First-principles data

PET-OMAD-S (machine-learned potential) run on ordered Sc₀.₈Ga₀.₂N [I4/mmm] finished: C44 = 162.5 GPa, Poisson's ratio (Hill) = 0.186, longitudinal sound velocity vl (polycrystalline) = 9.046 km s⁻¹, shear sound speed (polycrystalline) = 5.616 km s⁻¹, Debye temperature from elastic wave velocities = 832.5 K
optB88-vdW run on B2 AlRu [Pm-3m] finished: C44 = 117.3 GPa, Poisson's ratio (Hill) = 0.280, longitudinal sound velocity vl (polycrystalline) = 6.562 km s⁻¹, shear sound speed (polycrystalline) = 3.625 km s⁻¹, Debye temperature from elastic wave velocities = 504.3 K [measured: Poisson's ratio = 0.28 (polycrystal, experimental column of Table 8)]
MACE-MPA-0 (machine-learned potential) run on Lu2Si3N4O3 [P-421m] finished: C44 = 57.96 GPa, Poisson's ratio (Hill) = 0.267, longitudinal sound velocity vl (polycrystalline) = 6.450 km s⁻¹, shear sound speed (polycrystalline) = 3.637 km s⁻¹, Debye temperature from elastic wave velocities = 532.3 K
EAM (force field) run on Mg2Cu3Au [R-3m] (remark: doubtful: it relaxed to a cell whose proportions differ from the given one's by over 8%) finished: C44 = 33.21 GPa
PET-OMAD-S (machine-learned potential) run on Sn₂SiGe₃ [P3m1] finished: C44 = 25.76 GPa, Poisson's ratio (Hill) = 0.272, Vickers hardness predicted by an empirical model = 4.496 GPa, longitudinal sound velocity vl (polycrystalline) = 4.300 km s⁻¹, shear sound speed (polycrystalline) = 2.406 km s⁻¹, Debye temperature from elastic wave velocities = 269.1 K
Stillinger-Weber (force field) run on HgCdSTe [R3m] finished: C44 = 21.16 GPa, Poisson's ratio (Hill) = 0.308, longitudinal sound velocity vl (polycrystalline) = 3.350 km s⁻¹, shear sound speed (polycrystalline) = 1.764 km s⁻¹, Debye temperature from elastic wave velocities = 191.1 K
DFT (LDA) run on Ag finished: C44 = 58.24 GPa, Poisson's ratio (Hill) = 0.374, longitudinal sound velocity vl (polycrystalline) = 4.122 km s⁻¹, shear sound speed (polycrystalline) = 1.847 km s⁻¹, Debye temperature from elastic wave velocities = 246.0 K [measured: C44 = 46.1 GPa, Poisson's ratio = 0.367 (isotropic), longitudinal speed of sound = 3650 m/s (298 K), transverse speed of sound = 1.59 km/s (293 K, isotropic solid), Debye temperature = 216 K (from elastic constants, from sound velocities)]
SevenNet-0 (machine-learned potential) run on InAlO₃ [R32] finished: C44 = 68.55 GPa